DFT results

Within PBE, TiV₄Si₃(101) (space group I4/mcm) (6.3 Å slab) is found to have a density of states within about 0.2 eV of the Fermi level of 1.029 states/eV per atom.
CaZnF₄(010) (space group Cmmm) (10.6 Å slab) was studied in PBEsol, where its ionization energy equals 7.6 eV.
Within LDA, As4S2Se2BrCl3 (space group Pm) (remark: doubtful) is found to have a hole mass (harmonic mean over directions) of 1.099 m_e.
Bi₂O₂Se(101) (space group I4/mmm) (11.2 Å slab) was studied in PBE+D3(BJ), where its ionization energy equals 4.6 eV. In experiments on Bi2O2Se (I4/mmm), the ionisation energy is 5.1 eV (n-type, valence band level).
BiInSe2Te (space group R3m) was studied in optB86b-vdW, where its volume equals 29 Å³/atom.
Within rev-vdW-DF2, PbBi₂Te₄ (space group R3m) is found to have a volume of 35 Å³/atom.
Neutral V_Ge in hexagonal-diamond Ge (supercell of 48 atoms) was studied in vdW-DF-cx, where its theoretical gap between filled and empty levels equals 0.000 eV.
Within rVV10, Co₂Cu₂Al(110) (space group Imm2) (4.1 Å slab) (remark: doubtful: it includes the strain energy of another functional's geometry) is found to have a surface energy of 1.6 J/m2.
In₂SeS (space group Pmn2₁) was studied in PBEsol, where its volume equals 24 Å³/atom.
ZnPb(110) (space group Pm-3m) (10.4 Å slab) was studied in WC, where its theoretical band gap equals 0.0 eV.
Pb₆SSe₂Te₃ (space group C2/m) was studied in PBEsol, where its formation energy equals -0.4 eV/atom.
Within PBE, Nb3Mn8Al (space group P3m1) is found to have a formation energy of -0.2 eV/atom.
TiCrC2 (space group R-3m) was studied in MACE-MPA-0 (machine-learned potential), where its lowest optical phonon at the zone centre (negative if imaginary) equals 151.2 cm⁻¹.
Within PBEsol, Al substituting for Si in willemite-II Si3N4 (space group I-43d) (4.17% Al) is found to have a net spin moment of the cell of 1 μB and a largest spin moment on one atom of 0.050 μB.
Within PBE, NiAl(10-10) (space group R-3m) (8.7 Å slab) is found to have a work function of 4.4 eV. In experiments on NiAl (Pm-3m), the work function is 4.8 eV (single crystal, (110) face).
Neutral Bi_Te (next to 4 Bi and 2 Sb) in a sheet of BiSbSe₂Te (supercell of 20 atoms) was studied in LDA, where its electron affinity equals 5.5 eV.
I_Se in wurtzite CdSe (space group P6₃mc) (dopant: I, 25%) was studied in PBE (remark: doubtful), where its net spin moment of the cell equals 0.095 μB and its largest spin moment on one atom equals 0.022 μB.
Within PBE, TiMo₂Si₆(001) (space group C222) (13.0 Å slab) is found to have a density of states within about 0.2 eV of the Fermi level of 0.468 states/eV per atom.
MnCoPdNi(110) (space group Pmm2) (4.2 Å slab) was studied in PBEsol, where its surface energy equals 2.0 J/m2.
A 2D form of InTe (space group R3m) (3 ML) was studied in vdW-DF-cx (remark: doubtful), where its electron affinity equals 4.3 eV.
CsNaK2Cl4 (space group Amm2) was studied in r²SCAN, where its density equals 2.395 g/cm³, its mean distance to the nearest neighbour equals 3.020 Å, its lattice constant a equals 6.071 Å, its lattice constant b equals 4.112 Å, its lattice constant c equals 20.88 Å and its mean distance from Cs to its 8 nearest neighbours equals 3.533 Å.
Pb_Al in CuAu-ordered InAlAs₂ (space group P-4m2) (biaxial ε∥ = +3% on (001), doping level 1/8) was studied in LDA, where its theoretical gap between filled and empty levels equals 0.000 eV.
Within PET-MAD-S 1.6 (machine-learned potential), Al₄GaAs₂Sb₃ (space group Cm) is found to have a volume of 27 Å³/atom.
Within HSE06@PBE, In substituting for Pb (site 3 of 3) in ZnPb3O4 (space group P4mm) (16.7% In) is found to have a net spin moment of the cell of 1 μB and a largest spin moment on one atom of 0.171 μB.
A 2D form of Ta₃Se₄S₂ was studied in PBE, where its work function equals 4.8 eV.
Within HSEsol, the (100) surface of Ge4Si (space group C2/m) (5.7 Å film, hydrogen-capped) (remark: doubtful: the cell's symmetry or starting geometry may have kept it from a lower structure) is found to have an ionization energy of 5.4 eV.
A neutral Nb-on-Ta antisite in TaNbC2 (space group Pmm2) (32-atom cell) was studied in PBEsol, where its density of states within about 0.4 eV of the Fermi level equals 0.739 states/eV per atom.
InAl₂AsBi₂(010) (space group Cm) (4.5 Å slab) was studied in PBE, where its surface energy equals 0.3 J/m2.
SnGe₂SeTe₂ (space group P3m1) was studied in PBE, where its elastic Debye temperature equals 207.0 K.
AlInGa₂Cu₂O₈ (space group Pm) was studied in HSE03, where its largest spin moment on one atom equals 0.800 μB.
IrPtGeSi(010) (space group Pmc2₁) (18.2 Å slab) was studied in MACE-MPA-0 (machine-learned potential), where its surface energy equals 1.8 J/m2.
AlGa₃As₃P (space group R3m) was studied in GW (G0W0@PBE), where its theoretical band gap equals 1.7 eV.